First-principles data

PBE gives IrNiSi$_{2}$ (P4mm) (remark: without LO-TO splitting) a highest phonon wavenumber at q = 0 (without LO–TO splitting) of 394 cm-1.
PET-MAD-S 1.6 (machine-learned potential) gives rock salt CTi (Fm$\bar{3}$m) (remark: without LO-TO splitting) a highest phonon wavenumber at q = 0 (without LO–TO splitting) of 468 cm-1.
PBEsol gives HfN$_{8}$Si$_{5}$ (R$\bar{3}$m) (lattice fixed to that of GeSi$_{5}$N$_{8}$) (remark: without LO-TO splitting) a highest phonon wavenumber at q = 0 (without LO–TO splitting) of 1011 cm-1.
PBEsol gives ordered BeS$_{0.8}$Se$_{0.2}$ (I$\bar{4}$m2) (remark: without LO-TO splitting) a highest phonon wavenumber at q = 0 (without LO–TO splitting) of 654 cm-1.
PET-OMat-S (machine-learned potential) predicts that Cu$_{2}$Li$_{2}$S$_{4}$W (I$\bar{4}$2m) (remark: without LO-TO splitting) has a highest phonon wavenumber at q = 0 (without LO–TO splitting) of 470 cm-1.
MACE-MPA-0 (machine-learned potential) predicts that Lu$_{2}$O$_{7}$Si$_{2}$ (Fd$\bar{3}$m) (remark: without LO-TO splitting) has a highest phonon wavenumber at q = 0 (without LO–TO splitting) of 794 cm-1.
Stillinger-Weber (force field) gives ordered Cd$_{0.5}$Hg$_{0.5}$S$_{0.5}$Se$_{0.5}$ (P3m1) (-1% biaxial strain parallel to (0001)) (remark: without LO-TO splitting) a highest phonon wavenumber at q = 0 (without LO–TO splitting) of 361 cm-1.
SevenNet-0 (machine-learned potential) gives Y4ZnP4O (P-43m) (remark: without LO-TO splitting) a highest phonon wavenumber at q = 0 (without LO–TO splitting) of 475 cm-1.
PBE predicts that Al$_{3}$Ga$_{2}$N$_{6}$Y (P3m1) (remark: without LO-TO splitting) has a highest phonon wavenumber at q = 0 (without LO–TO splitting) of 803 cm-1.
r²SCAN gives L12-ordered AgCu$_{3}$ (+2% biaxial strain parallel to (001)) (remark: without LO-TO splitting) a highest phonon wavenumber at q = 0 (without LO–TO splitting) of 220 cm-1.
PET-OMat-S (machine-learned potential) gives a 2D form of ordered Hf$_{0.5}$Ti$_{0.5}$Se$_{2}$ (lattice fixed to that of HfZrSe$_{4}$) (remark: without LO-TO splitting) a highest phonon wavenumber at q = 0 (without LO–TO splitting) of 242 cm-1.
PET-OMat-S (machine-learned potential) gives CoRu$_{3}$Si$_{8}$ (R$\bar{3}$m) (remark: without LO-TO splitting) a highest phonon wavenumber at q = 0 (without LO–TO splitting) of 337 cm-1.
PBEsol gives AuLa (Cmcm) (remark: without LO-TO splitting) a highest phonon wavenumber at q = 0 (without LO–TO splitting) of 122 cm-1.
LDA gives Al$_{5}$CoTaTi (P4/mmm) (remark: without LO-TO splitting) a highest phonon wavenumber at q = 0 (without LO–TO splitting) of 387 cm-1.
MACE-MPA-0 (machine-learned potential) gives K2VNbO6 (Fm-3m) (remark: without LO-TO splitting) a highest phonon wavenumber at q = 0 (without LO–TO splitting) of 824 cm-1.
PBEsol predicts that ordered Sn$_{0.5}$Ge$_{0.5}$Si$_{2}$N$_{4}$ (Pm) (remark: without LO-TO splitting) has a highest phonon wavenumber at q = 0 (without LO–TO splitting) of 1056 cm-1.
PET-MAD-S 1.6 (machine-learned potential) predicts that AlMo$_{3}$Nb$_{3}$Pt (Pmm2) (remark: without LO-TO splitting) has a highest phonon wavenumber at q = 0 (without LO–TO splitting) of 322 cm-1.
MACE-MPA-0 (machine-learned potential) gives BiO$_{3}$Sc (P4mm) (pressure: 4 GPa) (remark: without LO-TO splitting) a highest phonon wavenumber at q = 0 (without LO–TO splitting) of 600 cm-1.
PBE gives Mg3SSe2 (I-4m2) (remark: without LO-TO splitting) a highest phonon wavenumber at q = 0 (without LO–TO splitting) of 344 cm-1.
PBE predicts that CuRu$_{2}$ (Fm$\bar{3}$m) (remark: without LO-TO splitting) has a highest phonon wavenumber at q = 0 (without LO–TO splitting) of 286 cm-1.
PBE gives delta-HfN (remark: without LO-TO splitting) a highest phonon wavenumber at q = 0 (without LO–TO splitting) of 487 cm-1.
PET-OMAD-S+D3(BJ) (machine-learned potential) predicts that zinc blende CSi (remark: without LO-TO splitting) has a highest phonon wavenumber at q = 0 (without LO–TO splitting) of 797 cm-1. Experimentally, it has a highest zone-centre phonon of 797.5 cm⁻¹ (3C (zinc blende), 292 K, FTIR reflectance).
PBEsol predicts that Al$_{2}$Si$_{2}$Sr (P$\bar{3}$m1) (uniaxial [0001] strain of -1%) (remark: without LO-TO splitting) has a highest phonon wavenumber at q = 0 (without LO–TO splitting) of 368 cm-1.
PET-MAD-S 1.6 (machine-learned potential) gives a 2D form of MgO$_{2}$Sn (remark: without LO-TO splitting) a highest phonon wavenumber at q = 0 (without LO–TO splitting) of 625 cm-1.
PBE predicts that ordered Si$_{0.5}$Ge$_{0.5}$ (Imm2) (+2% biaxial strain in (001), no Poisson relaxation) (remark: without LO-TO splitting) has a highest phonon wavenumber at q = 0 (without LO–TO splitting) of 442 cm-1. Measurements on Si0.5Ge0.5 (diamond-type random alloy, Fd-3m) find a highest zone-centre phonon of 490 cm⁻¹ (film, 300 K, Raman scattering).
SevenNet-l3i5 (machine-learned potential) predicts that O$_{10}$Ta$_{3}$V (Pm) (remark: without LO-TO splitting) has a highest phonon wavenumber at q = 0 (without LO–TO splitting) of 921 cm-1.
r²SCAN gives ordered InSb$_{0.75}$P$_{0.25}$ (P$\bar{4}$3m) (remark: without LO-TO splitting) a highest phonon wavenumber at q = 0 (without LO–TO splitting) of 275 cm-1.
MACE-MPA-0+D3(BJ) (machine-learned potential) predicts that ordered ZnSe$_{0.5}$Te$_{0.5}$ (P$\bar{4}$m2) (remark: without LO-TO splitting) has a highest phonon wavenumber at q = 0 (without LO–TO splitting) of 195 cm-1.
PBE gives Al$_{2}$AsGaSb$_{2}$ (Imm2) (remark: without LO-TO splitting) a highest phonon wavenumber at q = 0 (without LO–TO splitting) of 335 cm-1.
PBEsol gives SiTi (Cmmm) (uniaxial [001] strain of -1.2%) (remark: without LO-TO splitting) a highest phonon wavenumber at q = 0 (without LO–TO splitting) of 373 cm-1.
EAM (force field) gives L12 Au$_{3}$Pd (remark: without LO-TO splitting) a highest phonon wavenumber at q = 0 (without LO–TO splitting) of 146 cm-1.
PET-OMAD-S (machine-learned potential) predicts that Cu2ZnHfS4 (I-4) (remark: without LO-TO splitting) has a highest phonon wavenumber at q = 0 (without LO–TO splitting) of 373 cm-1.